Calculated properties

Compound, Space group, Case, Theory, Remark, Result, experiment
HgPb2Br4 (110) surface, C2/m, 12.7-Å-thick slab, DFT-r2SCAN, -, surface energy σ 0.16 J/m², -
H4NI, P4/nmm, -, r²SCAN+D3(BJ), -, conduction-band effective mass 0.30 m_e, -
ordered W0.6Mo0.4Ge0.4Si1.6, C2/m, -, DFT-r2SCAN, -, formation energy per atom -0.27 eV/atom, -
MgRhCuSn, F-43m, -, DFT-HSE06, -, average DOS within approximately ±0.4 eV of the Fermi level 0.321 states/eV per atom, -
KRhF6, -, "(11-20) surface slab, ≈8-Å-thick layer", DFT-PBEsol, -, net spin moment 0.25 μB per atom, -
Ca2MgAu3Al4, C222, "Pb_{Al} (site 1 of 3), substitution level 1/12", DFT-PBEsol, doubtful: it relaxed to a cell whose proportions differ from the given one's by over 8%, substitution energy E_sub 1.18 eV, -
GaAl2N3, P31m, -, sX-LDA, -, theoretical direct band gap 4.360 eV, "GaAl2N3 (alloy, P63mc): band gap = 4.87 eV (film, optical transmittance and reflectance)"
BSiPN4, R3, "neutral F interstitial, 49-atom cell", DFT-r2SCAN, -, maximum displacement of a host atom from its unrelaxed position 0.535 Å, -
Sc2Pt2Ga, Immm, -, DFT-HSE06, -, average DOS within approximately ±0.4 eV of the Fermi level 0.425 states/eV per atom, -
Ta17VN9, Cm, -, DFT-r2SCAN, -, average DOS within approximately ±0.4 eV of the Fermi level 0.372 states/eV per atom, -
Ni2AuCu, P4mm, -, DFT-PBEsol, -, volume per atom 12.3 A^3/atom, -
ordered In0.4Ga0.6P0.8As0.2, Imm2, -, LMBJ, -, conduction-band effective mass 0.13 m_e, -
B2 uranium monoarsenide, -, "Si_{As}, substitution level 1/16", DFT (LDA), -, substitution energy E_sub 1.16 eV, -
ScAgGe, P-62m, "(10-10) surface, 13.8 Å film", DFT (LDA), -, average DOS within approximately ±0.2 eV of the Fermi level 0.422 states/eV per atom, -
Fe2Ge3, P-4c2, "Vac_{Ge}^{0} (5-fold site), 40-site supercell, μ_Ge at the Ge-rich limit", DFT-PBEsol, -, E_form 3.11 eV, -
SrCuMnGe2, I-4m2, -, PET-OMat-S (machine-learned potential), -, Voigt–Reuss–Hill shear modulus 42.94 GPa; modulus of elasticity (Hill average) 105.2 GPa; C11 122.8 GPa; C12 22.13 GPa; C13 44.26 GPa; C33 106.3 GPa, -
GdAuCu4, F-43m, "Zn substituting for Cu, 1 in 16", DFT-HSE06, -, average DOS within approximately ±0.4 eV of the Fermi level 0.350 states/eV per atom; spin polarization P close to the Fermi level -9.44 %; net spin magnetic moment per cell 28.59 μB; largest local magnetic moment (spin contribution) 7.086 μB, -
Nb5Mo4Al, P4/mmm, -, DFT-PBEsol, -, average DOS within approximately ±0.2 eV of the Fermi level 0.569 states/eV per atom, -
Au12Ge, Im-3, "Cu_{Au}, 4.17% Cu doping", DFT-PBEsol, doubtful, average DOS within approximately ±0.4 eV of the Fermi level 0.355 states/eV per atom, -
Hf2Co2Pt2ZnAl, P-4m2, "Vac_{Co}^{0}, supercell size: 32 atoms", DFT-PBEsol, -, average nearest-neighbor outward relaxation at the defect site -0.002 Å; maximum displacement of a host atom from its unrelaxed position 0.054 Å, -
ZrInSn2, P4/mmm, -, DFT-PBEsol, -, formation energy per atom -0.31 eV/atom, -
Ta4AuC2As, P-6m2, "Sb_{As}, substitution level 1/4", DFT-r2SCAN, -, substitution energy E_sub 1.85 eV, -
La3Pd2CuAl3 (10-10) surface, P-62m, 12.5-Å-thick slab, DFT-PBEsol, -, vacuum work function 2.64 eV, -
BiSb3Se6 (010) surface, P21/m, 8.0-Å-thick slab, DFT-r2SCAN, -, CBM depth below vacuum 4.19 eV, -
ordered Ba0.5Sr0.5RuTeO6, C2, -, DFT-PBEsol, -, bulk modulus B 97 GPa, -
Ir5Pt (100) surface, Cmmm, 3.8-Å-thick slab, DFT-r2SCAN, -, average DOS within approximately ±0.2 eV of the Fermi level 1.725 states/eV per atom, -
Nb2Mo2AlC3, P63/mmc, -, HSEsol, -, average DOS within approximately ±0.4 eV of the Fermi level 0.355 states/eV per atom, -
LaCuAuGe2 (100) surface, I-4m2, 10.7-Å-thick slab, DFT-PBEsol, -, surface energy σ 1.30 J/m², -
Ca3InO, Pm-3m, -, DFT-r2SCAN, -, volume per atom 23.1 A^3/atom, -
Y8BTe4S3, R-3m, "C_{S}, substitution level 1/6", optPBE-vdW, doubtful: it includes the strain energy of another functional's geometry, substitution energy E_sub 3.11 eV, -
RbTe, Pbam, "Ca_{Rb}, substitution level 1/16", DFT-HSE06, -, theoretical electronic gap between occupied and empty levels 0.133 eV; net spin magnetic moment per cell 1 μB; largest local magnetic moment (spin contribution) 0.155 μB, -
Rh2ZnGe, Fm-3m, "(110) surface, 8.4 Å film", DFT-HSE06, -, theoretical energy gap 0.00 eV, -